Formula, Symmetry, Case, experimental value, Theory, Result
LaCo5Ge3, Cmcm, compare: mixture, -, DFT-LDA, DFT-LDA atomic volume 13.91 A^3/atom; LDA formation energy -0.411 eV atom⁻¹; largest atomic magnetic moment in the local density approximation 0.45 μ_B
half-Heusler VRuSb, F-43m, compare: mixture, -, DFT-LDA, DFT-LDA atomic volume 17.37 A^3/atom; LDA formation energy -0.195 eV atom⁻¹
Bi2TiO5, Cmc2_1, compare: mixture, -, DFT-LDA, DFT-LDA atomic volume 14.48 A^3/atom; LDA formation energy -2.191 eV atom⁻¹
Li2NiGa, F-43m, compare: mixture, -, DFT-LDA, DFT-LDA atomic volume 11.61 A^3/atom; LDA formation energy -0.327 eV atom⁻¹
alpha-Zn3(PO4)2, C2/c, compare: elements, "volume 12.80 Å³/atom (diffraction); Zn3(PO4)2 (phase not stated): formation enthalpy -2892 kJ/mol, or -2.306 eV/atom (298 K)", DFT-LDA, DFT-LDA atomic volume 12.03 A^3/atom; LDA formation energy -2.218 eV atom⁻¹
K2Ni12As7, P-6, compare: mixture, volume 13.72 Å³/atom (diffraction), DFT-LDA, DFT-LDA atomic volume 13.31 A^3/atom; LDA formation energy -0.325 eV atom⁻¹
NiAs-type ScTe, -, compare: elements, -, DFT-LDA, DFT-LDA atomic volume 23.82 A^3/atom; LDA formation energy -1.275 eV atom⁻¹